First-principles data

r2SCAN gives ordered Ba1.5Sr0.5S3 (No. 44) a calculated band-gap energy of 1.69 eV. SCAN gives the (11-20) face of ordered AlP0.5As0.5 (No. 160) (7.9 Å thick layer) a calculated band-gap energy of 1.57 eV. GW (G₀W₀@PBE) gives Li2PNbS6 (No. 146) a calculated band-gap energy of 1.79 eV. PBE predicts that the (10-10) surface of NiAs-type MnSb (P63/mmc) (3.5 Å film) has a calculated band-gap energy of 0.00 eV. HSE06@PBE predicts that the (0001) face of α-quartz SiO2 (7.3 Å thick layer) has a calculated band-gap energy of 5.54 eV. As measured, bulk SiO2 (quartz, P3121) has a band gap of 9.0 eV (approximate). LDA gives Cd2SSe (R-3m) a calculated band-gap energy of 0.00 eV. r2SCAN+rVV10 gives Cr2TiS4 (C2/m) a calculated band-gap energy of 0.00 eV. vdW-DF-cx gives Zr2N (No. 136) a calculated band-gap energy of 0.00 eV. HSE06@PBE gives the (110) surface of tetragonal SiS2 (I-42d) (8.0 Å film) a calculated band-gap energy of 3.46 eV. rev-vdW-DF2 predicts that a nanosheet of r-BN (3-layer) has a calculated band-gap energy of 4.22 eV. Measurements on BN (R3m) find an optical gap of 6.15 eV (film, 1 layer, 4 K, deep-UV reflectance contrast). LDA gives AlAs (C2/m) (remark: doubtful: the gap is so narrow that the bands may be crossed or inverted) a calculated band-gap energy of 0.11 eV. Experimentally, AlAs (phase not stated) has a band gap of 2.24 eV (4 K). RPBE gives the (11-20) face of ScAlO3 (No. 161) (5.1 Å thick layer) a calculated band-gap energy of 3.75 eV.